Crystal; Space group; Case; Theory; Cell volume per atom [Å³ per atom]; experiment
K3NaS2O8; P-3m1; -; PBEsol; 14.5; volume = 14.59 Å³/atom (diffraction)
hexagonal LiMg2; P63/mmc; -; PET-OMat-S (machine-learned potential); 21.6; -
cubic NiO; F-43m; -; PET-OMat-S (machine-learned potential); 12.2; NiO (Fm-3m): volume = 9.12 Å³/atom (diffraction)
monoclinic Y2TaNbO8; P2; -1.5% uniaxial strain along [010]; PBE; 12.4; -
orthorhombic Ni2Pt; Immm; -; PET-OMat-S (machine-learned potential); 12.5; -
tetragonal In2AlSb3; I-4m2; -; PET-OMat-S (machine-learned potential); 34.3; -
trigonal SrBi2O6; P-31m; -; BLYP; 17.8; volume = 15.77 Å³/atom (diffraction)
tetragonal PbF4; I4/mmm; -; vdW-DF-cx; 15.5; volume = 14.48 Å³/atom (diffraction)